DFT results

At the TM level, scheelite lanthanum niobate shows a ΔH<sub>f</sub> of -3.25 eV atom⁻¹.
In experiments on unstrained MnGa2Se4 (I-4), the volume is 24.76 Å³/atom (diffraction). At the HSE06 level, MnGa<sub>2</sub>Se<sub>4</sub> (manganese gallium selenide) in I-4 (under biaxial strain of -2.4% in the (001) plane) shows an atomic volume of 25.0 Å3/atom.
At the r2SCAN+SOC level, BaRh<sub>3</sub>B<sub>2</sub> in P6/mmm (under biaxial strain of +1% in the (0001) plane) shows a computed band-gap energy of 0.00 eV.
At the PET-OMAD-S (machine-learned potential) level, In<sub>3</sub>GaAlSb<sub>5</sub> in R3m shows an elastic modulus C<sub>44</sub> of 19.91 GPa, a polycrystalline Poisson's ratio ν (Hill average) of 0.288, a H<sub>V</sub> (empirical estimate) of 3.306 GPa, a polycrystalline longitudinal elastic wave velocity v<sub>l</sub> of 3.685 km/s, a polycrystalline shear wave velocity of 2.012 km/s and a Debye temperature from elastic wave velocities of 209.9 K.
Experiment gives ZnO (hexagonal, P63mc) a band gap of 3.35 eV. According to HSE03, ZnO (zinc oxide) in P6<sub>3</sub>mc has a computed E<sub>g</sub>^dir of 2.160 eV.
At the r2SCAN level, NaAg2BiBrCl5 in P1 shows a static dielectric constant κ of 11.0.
At the PBEsol level, TaAl5 in Cm shows an atomic volume of 16.1 Å3/atom.
At the PBEsol level, ordered Cd<sub>0.2</sub>Zn<sub>0.8</sub>Se in R3m (under biaxial strain of -0.75% in the (0001) plane) shows a wavenumber of the lowest-lying optical phonon at the Brillouin zone centre (negative if imaginary) of 30.01 cm-1.